{"compound": "Sn2Co3Ag3", "space_group": "No. 166", "method": "r²SCAN", "D(E) averaged from about 0.2 eV below to about 0.2 eV above E_F [states/eV per atom]": 0.620, "spin polarisation near the Fermi level [%]": -50.64, "highest spin magnetic moment among all atomic sites [Bohr magnetons]": 1.916}
{"compound": "GaP", "space_group": "No. 186", "system": "same cell size and shape as GaAs", "method": "PBEsol", "calculated E_g [eV]": 0.84, "experiment": "GaP (P63mc): band gap = 2.19 eV (nanostructure, film, 10 K, photoluminescence excitation)"}
{"compound": "Al2FeBi3O9", "space_group": "No. 123", "method": "SCAN", "remark": "doubtful", "highest spin magnetic moment among all atomic sites [Bohr magnetons]": 3.961}
{"compound": "GeSb2Te4", "system": "sheet", "method": "PBEsol", "remark": "doubtful", "electron affinity (EA) [eV]": 4.20}
{"compound": "LiAsVO4", "space_group": "Cmcm", "method": "PBE+U", "highest spin magnetic moment among all atomic sites [Bohr magnetons]": 2.680}
{"compound": "rock-salt NdS", "system": "under biaxial strain of +2% in the (001) plane", "method": "r²SCAN", "remark": "doubtful: the cells may be in different spin or electronic states, so their differences needn't come from the stated change", "V/N [Å³/atom]": 25.1, "experiment": "unstrained NdS (Fm-3m): volume = 23.03 Å³/atom (diffraction)"}
{"compound": "Ta2ZrC3", "space_group": "No. 15", "method": "MACE-MPA-0 (machine-learned potential)", "energy relative to the Immm ordering [meV/atom]": -3.092}
{"compound": "ordered Ta1.5Nb0.5O5", "space_group": "No. 6", "system": "under biaxial strain of -1.2% in the (010) plane", "method": "PBE", "unit cell dimension a [Å]": 3.822, "cell length b [Å]": 3.893, "lattice parameter c [Å]": 12.99, "crystallographic density D_x [g/cm³]": 6.835, "average distance from each atom to its closest neighbor [Å]": 1.929, "shortest bond length from Nb to its first coordination sphere [Å]": 1.876}